First-principles data

Q: What does HSE06 give for SiO2 (C222_1, orthorhombic)?
A: The calculated least direct gap is 7.48 eV and the calculated band gap with spin-orbit coupling is 7.48 eV.
In the lab, SiO2 (P42/mnm) shows an optical gap of 8.75 eV (single crystal, 290 K, optical absorption threshold). In the lab, SiO2 (phase not stated) shows a band gap of 9.0 eV (300 K).